{"compound": "KTaO3", "space_group": "Pm-3m", "system": "+1.6% biaxial strain in the (111) plane", "method": "MACE-MPA-0 (machine-learned potential)", "atomic volume [Å³/atom]": 13.4, "expt.": "unstrained KTaO3 (Pm-3m): volume = 12.69 Å³/atom (298 K, diffraction)"}
{"compound": "Pb2HfZrO6", "space_group": "P4/mmm", "method": "DFT (PBE)", "remark": "doubtful: it includes the strain energy of another functional's geometry", "formation energy per atom [eV/atom]": -2.47}